{"formula": "orthorhombic ZrSi4CGe4", "sg": "Imm2, No. 44", "xc": "MACE-MPA-0 (machine-learned potential)", "lowest optical phonon frequency at Γ (imaginary shown as negative) [cm⁻¹]": 32.98}
{"formula": "Rb3MnF6", "sg": "I4/mmm", "xc": "MACE-MPA-0 (machine-learned potential)", "average volume per atom [Å3/atom]": 20.5}
{"formula": "orthorhombic TaSbO5", "sg": "Cmmm, No. 65", "case": "at 20 gigapascals", "xc": "DFT-PBE", "a-axis length [angstrom]": 7.488, "length of lattice vector b [angstrom]": 8.054, "lattice parameter c [angstrom]": 7.433, "crystal density [g/cm3]": 5.670, "average nearest-neighbor distance [angstrom]": 1.848, "minimum distance from Ta to its nearest neighbors [angstrom]": 1.788}
{"formula": "Zn2NBr", "case": "nanosheet, biaxial strain ε∥ = -2%", "xc": "DFT (LDA)", "calculated band-gap energy [eV]": 0.93}
{"formula": "Co3Ni2Si10", "sg": "I4/mmm", "case": "-2.4% biaxial strain in the (110) plane", "xc": "GFN1-xTB (tight binding)", "average volume per atom [Å3/atom]": 14.0}
{"formula": "cubic VPd2Pb", "sg": "Fm-3m, No. 225", "xc": "PET-OMat-S (machine-learned potential)", "remark": "not the ground state", "lowest optical phonon frequency at Γ (imaginary shown as negative) [cm⁻¹]": 77.70}
{"formula": "orthorhombic SrPbTiSnO6", "sg": "Pmm2, No. 25", "xc": "MACE-MPA-0 (machine-learned potential)", "remark": "without LO-TO splitting", "ω_max(Γ) [cm⁻¹]": 717}
{"formula": "orthorhombic SiO2 (silica)", "sg": "Pna2_1, No. 33", "case": "-3% [001] uniaxial strain", "xc": "Tersoff (force field)", "ΔE vs. the undeformed cell [meV atom⁻¹]": 4.046, "uniaxial stress (tension positive) [GPa]": -2.675}
{"formula": "AuAlAsI", "sg": "R3m", "xc": "GW (G0W0 from PBE)", "calculated minimum direct band gap [eV]": 1.712}
{"formula": "orthorhombic HfZr2NbO8", "sg": "Pmm2, No. 25", "case": "-1.5% [100] uniaxial strain", "xc": "DFT-PBE", "ΔE vs. the undeformed cell [meV atom⁻¹]": 1.800, "uniaxial stress (tension positive) [GPa]": -3.616}
{"formula": "PdAg7", "sg": "Pmm2", "xc": "MACE-MPA-0 (machine-learned potential)", "bulk modulus B0 [GPa]": 88}
{"formula": "LaB2O4Cl", "sg": "P-1", "case": "at 4 GPa", "xc": "HSE06@PBE", "calculated minimum direct band gap [eV]": 7.731}
{"formula": "trigonal GaAl3N4", "sg": "P3m1, No. 156", "xc": "PET-MAD-S 1.6+D3(BJ) (machine-learned potential)", "average volume per atom [Å3/atom]": 10.6}
{"formula": "orthorhombic Cu2InAlO4", "sg": "Imm2, No. 44", "case": "biaxial ε∥ = +0.5%, (100) plane", "xc": "SevenNet-0+D3(BJ) (machine-learned potential)", "ΔE vs. the undeformed cell [meV atom⁻¹]": 0.631, "mean in-plane normal stress in the tension-positive convention [GPa]": 1.678}
{"formula": "trigonal MgZnO2", "sg": "P3m1, No. 156", "case": "+2% [0001] uniaxial strain", "xc": "DFT-PBEsol", "mean lateral strain ε_lat [%]": -0.647}
{"formula": "trigonal Al2B4N5P", "sg": "P3m1, No. 156", "xc": "DFT (LDA)", "remark": "doubtful: it includes the strain energy of another functional's geometry", "formation enthalpy [eV per atom]": -0.62}
{"formula": "orthorhombic PtNiGeSi", "sg": "Pmn2_1, No. 31", "case": "+1% [010] uniaxial strain", "xc": "DFT-PBE", "longest Ni–X distance (X = first-shell neighbor) [angstrom]": 3.098, "mean lateral strain ε_lat [%]": -0.410}
{"formula": "trigonal Ru3SiGe4", "sg": "P3m1, No. 156", "xc": "SCAN", "DOS within ~0.2 eV of EF [states/eV per atom]": 0.687}
{"formula": "Li2NbBiO6", "sg": "R3", "case": "+2% biaxial strain in the (0001) plane, other dimensions held", "xc": "CHGNet 0.3.0 (machine-learned potential)", "ΔE vs. the undeformed cell [meV atom⁻¹]": 3.516, "mean in-plane normal stress in the tension-positive convention [GPa]": 1.971}
{"formula": "CdGeSb2Se5", "sg": "P3m1", "case": "-1% biaxial strain in the (0001) plane", "xc": "rev-vdW-DF2", "remark": "doubtful: the gap is so narrow that the bands may be inverted", "me* [m₀]": 0.14}
{"formula": "monoclinic AlIn5SbAs5", "sg": "Pm, No. 6", "xc": "DFT-PBEsol", "calculated band-gap energy [eV]": 0.00}
{"formula": "rutile tin dioxide", "case": "biaxial ε∥ = +3%, (001) plane", "xc": "HSE06@PBE", "calculated band-gap energy [eV]": 2.46, "observed": "unstrained SnO2 (P42/mnm): band gap 3.6 eV (300 K, optical)"}
{"formula": "monoclinic Ge2SiC", "sg": "Cm, No. 8", "case": "+1.5% [001] uniaxial strain", "xc": "DFT (r2SCAN)", "average volume per atom [Å3/atom]": 16.2}
{"formula": "hexagonal TiReGe", "sg": "P-62m, No. 189", "case": "+1% [11-20] uniaxial strain", "xc": "SevenNet-0 (machine-learned potential)", "average volume per atom [Å3/atom]": 15.1}